First-principles data

DFT-PBE run on ordered ZnS0.5Se0.5 [F-43m, no. 216] finished: calculated density = 4.603 g cm⁻³, average nearest-neighbor distance ⟨dNN⟩ = 2.395 Å, unit cell dimension a = 11.18 Å
DFT-PBE run on BiSbSe3, isolated sheet (remark: doubtful) finished: electron affinity χ = 5.09 eV
EAM (force field) run on TiTa [Pmmn, no. 59] (remark: doubtful: it relaxed to a cell whose proportions differ from the given one's by over 8%) finished: cell volume per atom = 17.7 Å³/atom
DFT (LDA) run on Sc4C3 [R-3m, no. 166] finished: ΔEf = -0.34 eV per atom
DFT-PBEsol run on WC-type CrC finished: cell volume per atom = 8.1 Å³/atom
MACE-MPA-0 (machine-learned potential) run on RhPtNi3Al10 [Pm, no. 6] finished: ΔEf = -0.52 eV per atom
DFT-PBEsol run on GaScAl2O6 [Pmma, no. 51], ordered, space group Pmma, 67% unlike pairs (remark: doubtful) finished: harmonic average of the effective mass of holes over crystal directions = 1.359 m_e
GFN1-xTB (tight binding) run on W4S7Te [P3m1], +1.5% uniaxial strain along [11-20] finished: average electron effective mass = 0.63 m_e
DFT-PBEsol run on TiSi2 [Fm-3m, no. 225] finished: cell volume per atom = 16.9 Å³/atom; vs experiment: TiSi2 (Fddd): volume 14.14 Å³/atom (diffraction)
PET-OMat-S+D3(BJ) (machine-learned potential) run on 2H-WSe2, +2% (0001) biaxial strain finished: cell volume per atom = 20.6 Å³/atom; vs experiment: unstrained WSe2 (P63/mmc): volume 20.15 Å³/atom (diffraction)
MACE-MPA-0 (machine-learned potential) run on SrTiO3 [P3m1, no. 156] finished: ΔEf = -2.89 eV per atom; vs experiment: SrTiO3 (Pm-3m): formation enthalpy -1671 kJ/mol (298 K, Kubaschewski's thermochemical tables)
DFT (LDA) run on NiBr2 [R-3m, no. 166], +1.6% (0001) biaxial strain finished: magnetization M = 0.67 μ_B/atom
PBE+D2 run on Al3PAs2 [P3m1] finished: average electron effective mass = 0.32 m_e
DFT-PBEsol run on Pt4Pd2GeSi2 [Immm, no. 71] finished: ΔEf = -0.64 eV per atom
DFT (LDA) run on ordered WS1.25Se0.75 [Cm, no. 8], ordered, space group Cm, 55% unlike pairs (remark: doubtful: it includes the strain energy of another functional's geometry) finished: configurational energy relative to the ordered Cm structure containing 45% unlike pairs = -1.200 meV atom⁻¹
PBE+D3(BJ) run on SiS2-type BeI2 finished: calculated density = 4.358 g cm⁻³, average nearest-neighbor distance ⟨dNN⟩ = 2.419 Å, unit cell dimension a = 5.944 Å, cell length b = 11.28 Å, unit cell dimension c = 5.978 Å, avg. NN distance at the I site (2 neighbors) = 2.419 Å; vs experiment: density 4.325 g/cm³ (orthorhombic, 298 K), a = 6.025, b = 11.316, c = 6.035 Å (diffraction, on the paper's own axes)
DFT (LDA) run on FeB-type TiSi [Pnma], -1.2% uniaxial strain along [010] finished: average DOS within approximately ±0.2 eV of the Fermi level = 0.330 states/eV per atom
MACE-MPA-0 (machine-learned potential) run on AlPO4 [I-4, no. 82] finished: cell volume per atom = 16.4 Å³/atom; vs experiment: AlPO4 (P3121): volume 12.86 Å³/atom (diffraction)
WC run on LiPtCd2 [Fm-3m, no. 225] finished: average DOS within approximately ±0.2 eV of the Fermi level = 0.316 states/eV per atom, avg. Fermi velocity vF = 10.55 10⁵ m/s
GFN1-xTB (tight binding) run on 4H-SiC [P63mc, no. 186], initial structure: P63mc, variant 1 finished: calculated direct band gap = 3.118 eV; vs experiment: SiC (cubic, F-43m): smallest direct gap 6.0 eV (300 K)
DFT-PBE run on Si finished: K0 = 89 GPa; vs experiment: bulk modulus 97.8 GPa
DFT-r2SCAN run on LaCrTeO6 [P-31c, no. 163] finished: unit cell dimension a = 5.169 Å, unit cell dimension c = 10.41 Å, calculated density = 5.716 g cm⁻³, average nearest-neighbor distance ⟨dNN⟩ = 1.993 Å
DFT-PBEsol run on TeMoO6 [P4/mbm] finished: calculated density = 5.097 g cm⁻³, average nearest-neighbor distance ⟨dNN⟩ = 1.900 Å, unit cell dimension a = 5.238 Å, unit cell dimension c = 7.588 Å, avg. NN distance at the Te site (5 neighbors) = 1.918 Å
DFT-r2SCAN run on ordered Si0.5Sn0.5 [I-4m2, no. 119] finished: unit cell dimension a = 5.319 Å, unit cell dimension c = 3.050 Å, calculated density = 5.651 g cm⁻³, average nearest-neighbor distance ⟨dNN⟩ = 2.767 Å, minimum first-shell coordination distance d_min of Si = 2.767 Å, longest center-to-vertex distance in the Si coordination polyhedron = 3.050 Å